DFT results

We ran optB88-vdW on Ni5Cu in P4/mmm and found that its calculated band gap is 0.00 eV.
We ran r²SCAN on CaAgAs in #139 and found that its calculated band gap is 0.00 eV.
When InGa2As3 in #36 is calculated with HSE06, the calculated band gap is 0.91 eV.
When AgCNS in C2/c (+1.5% shear strain between [010] and [100]) is calculated with LDA, the calculated band gap is 2.20 eV. Experimentally, AgCNS (C2/c) has a band gap of 3.4 eV (powder, nanostructure, diffuse reflectance).
We ran r²SCANh on MgHg3S2Te2 in #38 (in the unit cell of CdHg3S2Te2) and found that its calculated band gap is 0.56 eV.
We ran LDA on SrCu2O2 in I41/amd (+1.6% uniaxial strain along [110]) and found that its calculated band gap is 1.62 eV. Experiment gives unstrained SrCu2O2 (tetragonal, I41/amd) an optical gap of 3.3 eV (direct, approximate).
We ran rev-vdW-DF2 on MgSnN2 in Pna21 and found that its calculated band gap is 1.17 eV. Experimentally, MgSnN2 (alloy, Fm-3m) has a band gap of 2.3 eV.
We ran HISS+SOC on LaAg3Si2 in Cmmm (on the lattice of LaAg3Al2) and found that its calculated band gap is 0.00 eV.
When Hg2Zn2Se3Te in #160 is calculated with HSE06, the calculated band gap is 0.57 eV.
We ran r²SCAN on Au2Cu3AgIn2 in #21 and found that its calculated band gap is 0.00 eV.
We ran r²SCAN+D3(BJ) on TaPtS3Se in #6 and found that its calculated band gap is 0.00 eV.
When Rb2HfBr6 in #87 is calculated with TM (remark: doubtful), the calculated band gap is 3.20 eV.